Within RPBE, cubic BaZrO3 in Pm-3m (+1% uniaxial strain along [111], other dimensions held) is found to have a computed minimum direct energy gap of 3.358 eV. Measurements on unstrained BaZrO3 (cubic perovskite, Pm-3m) find a smallest direct gap of 4.89 eV (UV-visible transmittance).

trigonal lanthanum lutetium oxide in P3m1, No. 156 was studied in WC, where its computed minimum direct energy gap equals 4.465 eV. Experiment gives LaLuO3 (perovskite, Pnma) an optical gap of 5.6 eV.